vdW-DF predicts that MgGe2Br6 (P-3m1) has a cell volume per atom of 30.9 Å3/atom. GFN1-xTB (tight binding) predicts that Pb4SSe3 (I4/mmm) (ε_[001] = +2.25%, uniaxial) has a cell volume per atom of 25.8 Å3/atom. r²SCAN predicts that BiP3Se2Te4 (Imm2) has a cell volume per atom of 25.8 Å3/atom. PET-OMat-S (machine-learned potential) predicts that CdZnPb (P-6m2) (under 8 GPa pressure) has a cell volume per atom of 21.3 Å3/atom. PBE+D3(BJ) gives Mg2Br3I (P3m1) (at 2 GPa) a cell volume per atom of 25.9 Å3/atom. LDA gives Sn5S2Se2Te (Imm2) (-0.75% (010) biaxial strain) a cell volume per atom of 25.4 Å3/atom. GGA-PBEsol gives HfTaSi (Ima2) a cell volume per atom of 16.9 Å3/atom. MACE-MPA-0 (machine-learned potential) gives HgZnO2 (Cmmm) (+2.4% uniaxial strain along [100]) a cell volume per atom of 16.1 Å3/atom. EAM (force field) predicts that Cu3Al (P4/mmm) has a cell volume per atom of 12.0 Å3/atom. Stillinger-Weber (force field) predicts that Cd5Se2Te3 (Cm) has a cell volume per atom of 31.3 Å3/atom. PET-MAD-S 1.6 (machine-learned potential) predicts that Hg (quicksilver) (P6/mmm) (ε_[0001] = +1.6%, uniaxial) has a cell volume per atom of 27.4 Å3/atom. When unstrained Hg (P21/c) is measured, the volume is 45.13 Å³/atom (diffraction). MACE-MPA-0 (machine-learned potential) predicts that AgAu2Sn (F-43m) has a cell volume per atom of 19.7 Å3/atom. PET-MAD-S 1.6 (machine-learned potential) predicts that MgBi2O5 (Cmcm) has a cell volume per atom of 15.5 Å3/atom. MACE-MPA-0 (machine-learned potential) gives ZnCd3O4 (P-43m) a cell volume per atom of 15.7 Å3/atom. GGA-PBEsol gives LiFeS2 (C2/m) (+3% biaxial strain in the (001) plane) a cell volume per atom of 14.3 Å3/atom. MEAM (force field) predicts that NiFe (C2/m) has a cell volume per atom of 11.5 Å3/atom. Measurements on NiFe (P4/mmm) find a volume of 11.49 Å³/atom (diffraction).